Simulation summary

AlVSe2S2 [Pm], free-standing 2D crystal, 2L by PBE+D3(BJ) => cleavage energy Ecl 0.47 J/m2
Ga3N2P [P63mc] by DFT-PBEsol => cell length a 3.384 Å, cell parameter along the c axis 16.93 Å
zinc-blende GaN [F-43m], (110) surface, 11.2 Å film by DFT-PBE => electron affinity 4.31 eV; vs measured: GaN (P63mc): electron affinity = 4.11 eV
rock-salt SrSe [Fm-3m] by DFT-PBE => average volume per atom 31.7 Å³/atom; vs measured: volume = 30.23 Å³/atom (diffraction)
(110)-oriented zinc blende indium(III) nitride surface, slab thickness = 7.1 Å by DFT-PBEsol => ionization potential 5.35 eV
ordered BiSbSe0.5S0.5Te2, free-standing 2D crystal by DFT-PBE => cell length a 4.272 Å, lattice parameter b 7.399 Å, thickness between the outermost atoms 7.391 Å
(10-10)-oriented aluminum nitride surface, slab thickness = 5.4 Å by SCAN => ionization potential 5.93 eV; vs measured: AlN (P63mc): ionisation energy = 9.5 eV (air-exposed epitaxial film, unchanged after sputter and anneal, synchrotron ARUPS)
(10-11)-oriented Hf2P2S surface [P-3m1], slab thickness = 6.2 Å by DFT-PBE => ionization potential 3.78 eV
ordered Ge0.125Si0.875 [R3m] by DFT-r2SCAN => computed max. energy gap near EF 0.740 eV, computed HOMO-LUMO gap 0.740 eV
sinoite (disilicon dinitride oxide), Bi replacing Si (Bi_Si), 8.33% Bi-doped by DFT-PBE => cell length a 9.215 Å, lattice parameter b 5.608 Å, cell parameter along the c axis 4.971 Å, mean dopant–neighbour distance over the 4 closest atoms 2.164 Å, lattice volume change on a per-atom basis 4.552 %
MgCd4ZnSe5S [Pm] by DFT (LDA) => E_f -0.69 eV/atom
GeSSe [P2/m], free-standing 2D crystal, 2L by DFT-r2SCAN => ionization potential 5.95 eV
(101)-oriented tetragonal tungsten disilicide surface, slab thickness = 12.0 Å by AM05 => computed band-gap energy 0.00 eV; vs measured: WSi2 (hexagonal, P6222): band gap = 0.4 eV (film, from temperature dependence of resistivity, resistivity versus temperature)
(110)-oriented antifluorite magnesium silicide surface, slab thickness = 6.7 Å by SCAN => ionization potential 4.16 eV
aluminum antimonide by PET-OMat-S (machine-learned potential) => GH 28.39 GPa, Hill-averaged Young's modulus 71.45 GPa, second-order elastic constant C11 75.32 GPa, second-order elastic constant C12 36.25 GPa, second-order elastic constant C44 36.48 GPa, νH 0.258; vs measured: shear modulus = 31.9 GPa, Young's modulus = 79.4 GPa (zincblende, isotropic polycrystal average), C11 = 89.4 GPa (ZnS type, single crystal, adiabatic), C12 = 43.4 GPa (cubic), C44 = 41.6 GPa (cubic ZnS structure), Poisson's ratio = 0.33 (zincblende)
YScInN3 [P3m1], neutral antisite Sc on the In sublattice (Sc_In), simulation box of 24 atoms by DFT (LDA) => average outward breathing displacement of the defect's nearest neighbours -0.046 Å, largest atomic shift in the host crystal 0.057 Å